When KBiHf$_2$O$_6$ in Amm2 (+1.5% biaxial strain in (100), no Poisson relaxation) is calculated with GGA-PBE, the calculated E$_g$ (direct) is 3.921 eV.

When MoWAl in I4mm (at the lattice parameters of MoCrAl) is calculated with LAK, the DOS within ~0.2 eV of E$_F$ is 0.787 states/eV per atom and the average band velocity magnitude at E$_F$ is 3.491 10⁵ m/s.

When Mn$_2$Cr$_3$FeO$_8$ in R-3m is calculated with PBE+U, the unit-cell parameter a is 6.089 Å and the unit cell dimension c is 14.86 Å.

When AlB$_2$N$_3$ in Fmm2 (at 2 GPa) is calculated with GW (G₀W₀@PBE), the calculated energy gap is 4.00 eV.

We ran SevenNet-0+D3(BJ) (machine-learned potential) on MoSeTe in R3m and found that its volume is 22.4 Å3/atom.

When Pb2ZrSnO6 in P4mm is calculated with MACE-MPA-0 (machine-learned potential), the lowest optical-branch frequency at the BZ center (negative for an imaginary mode) is -65.43 cm-1.

We ran GGA-PBE on SiAl$_7$ in P4/mmm and found that its DOS within ~0.2 eV of E$_F$ is 0.375 states/eV per atom.

We ran PBE+U on Mn$_2$Pb$_5$BiO$_{10}$ in I4/mmm and found that its largest single-site spin moment (m$_{max}$) is 3.700 μB.

We ran DFT-LDA on Ge2ZrHfO6 in Pmm2 and found that its calculated E$_g$ (direct) is 1.842 eV.

We ran DFT-LDA on In$_2$SbBi in P4mm (at 6 GPa) (remark: doubtful) and found that its average band velocity magnitude at E$_F$ is 7.502 10⁵ m/s.

When Ga$_3$AlAs$_4$ in I-42m (+3% uniaxial deformation along [100], cell otherwise fixed) is calculated with MACE-MPA-0 (machine-learned potential) (remark: without LO-TO splitting), the highest optical phonon frequency at Γ is 314 cm-1.

When a two-dimensional crystal of InScS$_3$ (at the lattice parameters of BiScS$_3$) is calculated with PBE+D3(BJ), the avg. NN distance r$_{NN}$ is 2.517 Å, the thickness between the outermost atoms is 6.301 Å and the average distance from the In site to its 3 nearest neighbors is 2.585 Å.

When Ga2Al5 in C2/m is calculated with DFT-LDA, the DOS within ~0.2 eV of E$_F$ is 0.374 states/eV per atom.

We ran GGA-PBEsol on TaNb$_5$As$_2$P$_4$ in Imm2 and found that its maximum first-shell bond length around niobium is 2.598 Å.

When HfZrN$_2$ in P-6m2 ((0001) biaxial strain, ε = +0.8%) is calculated with DFT-LDA, the unit-cell parameter a is 3.147 Å, the unit cell dimension c is 5.359 Å, the density is 10.76 g/cm^3, the avg. NN distance r$_{NN}$ is 2.252 Å, the d$_{min}$(Zr–first shell) is 2.269 Å and the maximum first-shell bond length around zirconium is 2.269 Å.

When BAlAsSb in R3m is calculated with PBE+SOC, the calculated E$_g$ (direct) is 1.258 eV.

We ran MACE-MPA-0 (machine-learned potential) on Mg$_2$SSe in R-3m (remark: without LO-TO splitting) and found that its highest optical phonon frequency at Γ is 324 cm-1.

We ran r2SCAN meta-GGA on Na$_3$F$_2$Cl in Immm (Imm2-ordered) and found that its volume is 15.6 Å3/atom.

When Ca$_2$ScNbO$_6$ in P4/mmm is calculated with SevenNet-l3i5 (machine-learned potential), the ΔE$_f$ is -2.93 eV/atom.

We ran GGA-PBEsol on ScCu$_2$InO$_4$ in C2/m (+3% uniaxial deformation along [001], cell otherwise fixed) and found that its strain energy per atom is 6.033 meV/atom and its uniaxial stress σ (positive in tension) is 5.133 GPa.

We ran r2SCAN+rVV10 on BiTaC$_2$ in P3m1 and found that its DOS within ~0.2 eV of E$_F$ is 0.346 states/eV per atom.

We ran PET-MAD-S 1.6 (machine-learned potential) on tetragonal GeO$_2$ ([100]–[001] shear strain: +2.25%) (remark: without LO-TO splitting) and found that its highest optical phonon frequency at Γ is 843 cm-1. Experiment gives unstrained GeO2 (rutile-type, P42/mnm) a highest zone-centre phonon of 873 cm⁻¹ (300 K, micro-Raman spectroscopy).

When Zn2GeSnO6 in R3 is calculated with MACE-MPA-0+D3(BJ) (machine-learned potential), the volume is 10.9 Å3/atom.

We ran GGA-PBE on Pb$_2$ZrTiO$_6$ in P4mm ((100) biaxial strain, ε = -2.4%) and found that its calculated energy gap is 1.77 eV.

When Ge3Si3N8 in P-6 is calculated with r2SCAN meta-GGA (remark: doubtful: it includes the strain energy of another functional's geometry), the ΔE$_f$ is -0.75 eV/atom.

We ran r2SCAN meta-GGA on Cd$_2$HgS$_3$ in Imm2 ((001) biaxial strain, ε = -2.25%) and found that its strain energy per atom is 3.718 meV/atom and its average in-plane normal stress (+ tensile, − compressive) is -1.053 GPa.

When RhCo in P-6m2 is calculated with GGA-PBEsol (remark: doubtful), the DOS within ~0.2 eV of E$_F$ is 1.236 states/eV per atom and the spin polarization near the Fermi level is -4.01 %.

When epsilon-ZrH2 in I4/mmm (at 8 GPa) is calculated with r2SCAN meta-GGA, the DOS within ~0.2 eV of E$_F$ is 0.172 states/eV per atom.

We ran PET-OMat-S (machine-learned potential) on LiInTe$_2$ in P-4m2 and found that its ΔE$_f$ is -0.64 eV/atom.

We ran DFT-LDA on FeAl in Pm-3m ((001) biaxial strain, ε = -1.2%) and found that its volume is 11.0 Å3/atom. Measurements on unstrained FeAl (Pm-3m) find a volume of 12.32 Å³/atom (diffraction).

When PdCoSi4 in R-3m (at 10 GPa) is calculated with r2SCAN meta-GGA, the volume is 13.3 Å3/atom.

We ran HSE06@PBE on GeSi$_2$O$_6$ in C2 (+2% uniaxial deformation along [001], cell otherwise fixed) and found that its calculated energy gap is 6.63 eV.